formula  symmetry  case  functional  remark  result  lab value
YSc2InN4  R3m, no. 160  -  DFT-HSE06  -  computed smallest direct gap 2.668 eV  -
Ba2ZrGeO6  Fm-3m, no. 225  on the lattice of Ba2ZrSnO6  GW (G0W0 from r²SCAN)  -  computed smallest direct gap 4.930 eV  -
ordered GaP0.5Sb0.5  P3m1, no. 156  -  HISS  doubtful  computed smallest direct gap 0.243 eV  -
Li7TaO6  R3, no. 146  -1.2% uniaxial strain along [0001]  GW (G0W0 from PBE)  -  computed smallest direct gap 6.972 eV  -
Ag2SbOF5  Imm2, no. 44  -  GW (G0W0 from r²SCAN)  -  computed smallest direct gap 4.512 eV  -
2H-WSe2  P63/mmc  -  rVV10  -  computed smallest direct gap 1.397 eV  smallest direct gap = 1.73 eV (2H)
CdZnTe2  R3m  -  DFT-HSE06  -  computed smallest direct gap 1.632 eV  -
MgZn3STe3  R3m, no. 160  -  TPSSh  -  computed smallest direct gap 1.940 eV  -
Ag2WS4  I-42m, no. 121  +3% uniaxial strain along [100]  DD-RSH-CAM  -  computed smallest direct gap 2.957 eV  -
Sr2SI2  R-3m  -  rVV10  -  computed smallest direct gap 3.237 eV  -
Cs6Te2SeS  P3  -  DFT-HSE06  -  computed smallest direct gap 2.715 eV  -
ZnSnO3  R32, no. 155  -  DFT-r2SCAN  -  computed smallest direct gap 1.973 eV  ZnSnO3 (R-3): optical gap = 3.7 eV (at an unstated temperature, by optical absorption)
PbHgTeSe  Cm  -  mTASK  -  computed smallest direct gap 1.794 eV  -
SnGeSi4  I-4m2, no. 119  -2.25% biaxial strain in the (001) plane, other dimensions held  r²SCAN0  -  computed smallest direct gap 1.613 eV  -
CsScGeBr6  P312, no. 149  at 1 GPa  DSH  -  computed smallest direct gap 5.238 eV  -
CaCdBr2  R-3m, no. 166  -  GW (G0W0 from HSE06)  -  computed smallest direct gap 4.567 eV  -
chalcopyrite CuAlS2  -  at 4 GPa  M08-SO  -  computed smallest direct gap 5.355 eV  CuAlS2 (chalcopyrite, I-42d) at ambient pressure: band gap = 3.5 eV (direct)
ordered Mg0.5Cd0.5O  R-3m, no. 166  +1% biaxial strain in the (0001) plane  mBEEF  -  computed smallest direct gap 2.439 eV  -
Bi2STeSe  P2/m, no. 10  -  optB86b-vdW  -  computed smallest direct gap 0.235 eV  -
zircon-type HfSiO4  -  -  DFT-HSE06  -  computed smallest direct gap 7.646 eV  -
Ag2HgI4  P-42m, no. 111  -  LDA (VWN)  -  computed smallest direct gap 0.941 eV  Ag2HgI4 (I-4): band gap = 2.45 eV (nanostructure, diffuse reflectance)
KNbO3  P4mm, no. 99  -1.5% uniaxial strain along [001]  rSCAN  -  computed smallest direct gap 2.912 eV  -
GaNbO4  Pnc2, no. 30  -  optPBE-vdW  -  computed smallest direct gap 3.112 eV  -
NaBaAgHfSe4  I-4, no. 82  -  HISS  -  computed smallest direct gap 2.870 eV; direction-averaged hole mass m_h (harmonic mean) 0.651 m0  -
MgGa2O3Se  P1  -  DFT-r2SCAN  -  computed smallest direct gap 2.704 eV  -
Sr2PdSe  R-3m, no. 166  on the lattice of Ba2PdSe  DFT-r2SCAN  -  computed smallest direct gap 0.966 eV  -
Mg2CdZnSe4  Cm, no. 8  +1.6% biaxial strain in the (001) plane  DD-r²SCANH  -  computed smallest direct gap 3.165 eV  -
CdSe  R3m  -  r²SCAN+rVV10  -  computed smallest direct gap 1.043 eV  CdSe (P63mc): band gap = 1.74 eV (300 K)
ordered Na0.4K0.6Br  C2/m, no. 12  -  evGW0@r²SCAN  -  computed smallest direct gap 7.238 eV  -
ordered WS1.5Te0.5  P3m1, no. 156  +2% uniaxial strain along [11-20], other dimensions held  rev-vdW-DF2  -  computed smallest direct gap 0.844 eV  -
BaSr3Hf4O12  P4/mmm, no. 123  on the lattice of BaSr3Ti4O12  DFT-HSE06  -  computed smallest direct gap 5.473 eV  -
chalcopyrite ZnGeSb2  I-42d  -  PBE0  -  computed smallest direct gap 1.102 eV  -